Crystal	Symmetry	Case	Theory	Remark	Result	experiment
LiNbRhIn	F-43m	-	DFT-r2SCAN	-	computed smallest direct gap 1.131 eV	-
NbNiGe (niobium nickel germanide)	#216	-	TPSS	-	formation energy -0.28 eV atom⁻¹	-
Ti2PtNiGe2	R3m	-2% uniaxial strain along [0001]	DFT-r2SCAN	without LO-TO splitting	ω$_{max}$(Γ) 306 cm^-1	-
1T-NbTe$_{2}$	#164	P = 2 GPa	DFT-r2SCAN	-	computed band gap E$_{g}$ 0.00 eV	NbTe2 (C2/m) at ambient pressure: band gap 0 eV (a metal, no gap)
CaYPt$_{2}$ intermetallic	#123	-	SG4	-	density of electronic states g(E) within roughly 0.2 eV on either side of the Fermi level 0.422 states/eV per atom; average v$_{F}$ 7.009 10⁵ m/s	-
Ta$_{3}$Li$_{2}$ intermetallic	#139	-	optB86b-vdW	-	formation energy 0.36 eV atom⁻¹	-
Mn$_{2}$CrSn intermetallic	#216	-	HSE03	-	computed band gap E$_{g}$ 0.00 eV	-
TaMoRuPt	Pmmm	-	PET-OMAD-S (machine-learned potential)	-	V/N 15.1 Å³/atom	-
AgCu intermetallic	#123	-	DFT-HSE06	without LO-TO splitting	ω$_{max}$(Γ) 184 cm^-1	-
YScGe$_{2}$O$_{7}$	#5	-2.4% (001) biaxial strain, out-of-plane dimension fixed	DD-RSH-CAM	-	computed smallest direct gap 8.088 eV	-
Ca$_{2}$AlF$_{8}$ (calcium aluminum fluoride)	#12	under +3% shear between [100] and [010]	optB88-vdW	-	computed band gap E$_{g}$ 0.00 eV	-
CsCl-type VRu	-	-	rev-vdW-DF2	-	V/N 13.3 Å³/atom	volume 13.50 Å³/atom (diffraction)
ZrMo$_{2}$SiC$_{4}$	#156	-1% (10-10) biaxial strain	PET-OMat-S (machine-learned potential)	without LO-TO splitting	ω$_{max}$(Γ) 748 cm^-1	-
VWCuPt intermetallic	#47	-	BEEF-vdW	-	V/N 14.3 Å³/atom	-
wurtzite H$_{4}$NF	-	P = 9 GPa	PET-OMat-S+D3(BJ) (machine-learned potential)	-	V/N 7.6 Å³/atom	H4NF (P63mc) at ambient pressure: volume 10.17 Å³/atom (diffraction)
CsScCdCl6	P312	-	PET-MAD-S 1.6 (machine-learned potential)	-	second-order elastic constant C$_{44}$ 8.19 GPa; Poisson's ratio (Hill) 0.315; polycrystalline longitudinal elastic wave velocity v$_{l}$ 3.161 km s⁻¹; transverse sound velocity v$_{t}$ of the polycrystalline aggregate 1.642 km s⁻¹; Debye temperature from elastic constants 170.1 K	-